rhombohedral BaPt4O8 in R-3m / r2SCAN meta-GGA (remark: doubtful: a missing or small moment may come from starting with too little spin, or none) / DOS within ~0.4 eV of E_F 0.623 states/eV per atom
B27 iron monoboride / v2-sregTM / DOS within ~0.4 eV of E_F 0.725 states/eV per atom / spin polarisation near the Fermi level -55.09 % / maximum spin magnetic moment on a single atom 1.293 Bohr magnetons; vs lab value: ordered moment 1.1 μB (for Fe, 4 K, magnetisation)
cubic CmPd3 in Pm-3m / PBEsol+SOC / DOS within ~0.4 eV of E_F 0.748 states/eV per atom / maximum spin magnetic moment on a single atom 6.405 Bohr magnetons / max. abs. orbital moment on a single atom 0.048 Bohr magnetons
triclinic CaLa3Rh2Si2 in P1 / DFT (PBEsol) / DOS within ~0.4 eV of E_F 0.741 states/eV per atom
orthorhombic IrAlO4 in Pmmm, Pmmm order with 0% unlike pairs / HSE06 hybrid DFT / DOS within ~0.4 eV of E_F 0.181 states/eV per atom / spin polarisation near the Fermi level 31.74 % / maximum spin magnetic moment on a single atom 0.619 Bohr magnetons
In2GaP3 in C2/m / PBEsol+D3(BJ) / DOS within ~0.4 eV of E_F 0.307 states/eV per atom
hexagonal TaNb2WSe8 in P-6m2 / GFN1-xTB (tight binding) / DOS within ~0.4 eV of E_F 0.785 states/eV per atom
Al2Ga2N2PAs in Pm / DFT (PBEsol) / DOS within ~0.4 eV of E_F 0.096 states/eV per atom / total-energy difference E − E(ordered Cm) -0.136 meV per atom
trigonal VSn3Se8 in P-3m1, -0.75% biaxial strain in the (0001) plane / rev-vdW-DF2 / DOS within ~0.4 eV of E_F 0.337 states/eV per atom / spin polarisation near the Fermi level 59.42 % / maximum spin magnetic moment on a single atom 1.431 Bohr magnetons / energy relative to the unstrained structure 0.991 meV per atom / direction-averaged in-plane stress σ_ip (positive for tension) -0.813 GPa
orthorhombic VW3O8 in Immm / r2SCAN meta-GGA / DOS within ~0.4 eV of E_F 0.315 states/eV per atom / spin polarisation near the Fermi level -21.72 % / maximum spin magnetic moment on a single atom 1.784 Bohr magnetons
trigonal Sn4SSe6Te in P3m1, +4.5% uniaxial strain along [11-20] / DFT-LDA / DOS within ~0.4 eV of E_F 0.180 states/eV per atom
tetragonal Pt2CoRu5Al8 in I4/mmm, +2% biaxial strain in the (100) plane / vdW-DF2 / DOS within ~0.4 eV of E_F 0.493 states/eV per atom
Ir4Cu5Al3 in P3m1 / HISS+SOC / DOS within ~0.4 eV of E_F 0.302 states/eV per atom
hexagonal Ir7Ge3Si in P-6m2 / HSE06 hybrid DFT / DOS within ~0.4 eV of E_F 0.363 states/eV per atom
orthorhombic Ti2NbVO8 in Pmmm / BLYP / DOS within ~0.4 eV of E_F 0.454 states/eV per atom / spin polarisation near the Fermi level 58.13 % / maximum spin magnetic moment on a single atom 1.303 Bohr magnetons
hexagonal ordered Ta0.375Nb0.625N in P-6m2, P-6m2 order with 6% unlike pairs / r2SCAN meta-GGA / DOS within ~0.4 eV of E_F 0.100 states/eV per atom / total-energy difference E − E(ordered P3m1) 0.732 meV per atom
rhombohedral Sn4Si3 in R3m / DFT-LDA / DOS within ~0.4 eV of E_F 0.112 states/eV per atom
Sc9Al3N2 in P-3m1, at 12 GPa / HSE06 hybrid DFT (remark: doubtful: the average over energy may be far from the value at the Fermi level itself, and can even change the other way) / DOS within ~0.4 eV of E_F 0.583 states/eV per atom
Ba3Sr2CaPd3Ag3 in C2 / TM / DOS within ~0.4 eV of E_F 0.530 states/eV per atom
Heusler Co2MnGa in Fm-3m / r2SCAN meta-GGA / DOS within ~0.4 eV of E_F 0.794 states/eV per atom / spin polarisation near the Fermi level 7.43 % / maximum spin magnetic moment on a single atom 3.049 Bohr magnetons; vs lab value: ordered moment 3 μB (L21, for Mn)
C12H12Br4CuN2 in P-1, on the lattice of C12H12Cl4CuN2 / r2SCAN+D3(BJ) (remark: doubtful: a missing or small moment may come from starting with too little spin, or none) / DOS within ~0.4 eV of E_F 0.083 states/eV per atom
hexagonal TiNi3Ge2 in P63/mmc, -2.4% uniaxial strain along [0001], other dimensions held / DFT (PBEsol) / DOS within ~0.4 eV of E_F 0.677 states/eV per atom / energy relative to the unstrained structure 6.910 meV per atom / uniaxial stress (+ tensile, − compressive) -7.245 GPa
CaGaSn in P63/mmc / DFT-LDA / DOS within ~0.4 eV of E_F 0.186 states/eV per atom
trigonal BaLuP2O8 in P-3m1, at 8 GPa / r2SCAN meta-GGA / DOS within ~0.4 eV of E_F 0.732 states/eV per atom